tetragonal HfGeZr2Se8 in P-42m, No. 111 was studied in PBE, where its formation energy equals -0.88 eV per atom.
Within MACE-MPA-0 (machine-learned potential), tetragonal RbAgCuBr4 in P4/nmm, No. 129 is found to have a volume of 36.0 Å³ per atom.
Within LDA, cubic KPdIn in F-43m, No. 216 (at 1.5 GPa) is found to have a density of states within about 0.2 eV of the Fermi level of 0.488 states/eV per atom and a mean Fermi velocity of 5.476 10⁵ m/s.
trigonal GaCu in P3m1, No. 156 was studied in MACE-MPA-0 (machine-learned potential), where its volume equals 14.5 Å³ per atom.
Within SevenNet-0 (machine-learned potential), hexagonal BaAgBi in P63/mmc, No. 194 (at 1 GPa) is found to have a volume of 33.3 Å³ per atom. Experiment gives BaAgBi (P63/mmc) at ambient pressure a volume of 32.39 Å³/atom (diffraction).
Within PBE, rhombohedral GaN in R-3m, No. 166 is found to have a density of 5.629 g/cm³, a mean distance to the nearest neighbour of 1.765 Å, a lattice constant a of 3.193 Å, a lattice constant c of 16.79 Å and a shortest distance from Ga to another atom of 2.010 Å. Experiment gives GaN (P63mc) a density of 6.1 g/cm³ (298 K).
Within r2SCAN, LiCuGa2Se4 in I-4 is found to have a calculated smallest direct gap of 1.364 eV.
Within EAM (force field), tetragonal AlTaCo6 in P4/mmm, No. 123 is found to have a volume of 12.4 Å³ per atom.
rhombohedral InScAsCl in R3m, No. 160 (at 2 GPa) was studied in r2SCAN+rVV10, where its lowest optical phonon at the zone centre (negative if imaginary) equals 43.38 cm⁻¹.
Within PET-OMat-S (machine-learned potential), KBa2PCl2 in P-6m2 is found to have a bulk modulus of 22 GPa.
orthorhombic ZrGeSi in Fdd2, No. 43 was studied in PBE, where its density of states within about 0.2 eV of the Fermi level equals 0.344 states/eV per atom.
Si3C in R3m (-2% uniaxial strain along [0001]) was studied in GFN1-xTB (tight binding) (remark: doubtful: it relaxed to a cell whose proportions differ from the given one's by over 8%), where its lowest optical phonon at the zone centre (negative if imaginary) equals 126.2 cm⁻¹.
Within PBEsol, InAl3N3As in P3m1 (+2% biaxial strain in the (0001) plane) is found to have a strain normal to the (0001) plane of -1.487 %.
Within PBEsol, cubic Sr2ZrHfO6 in Fm-3m, No. 225 is found to have a calculated smallest direct gap of 3.528 eV.
trigonal ReMoS3Se in P3m1, No. 156 was studied in r2SCAN+rVV10, where its density of states within about 0.2 eV of the Fermi level equals 0.403 states/eV per atom.
A 2D sheet of HfSnSeS3 (uniaxially strained in-plane by +1.6%, normal to a shortest lattice vector, remaining dimensions unchanged) was studied in revPBE (remark: doubtful), where its hole mass (harmonic mean over directions) equals 0.339 m_e.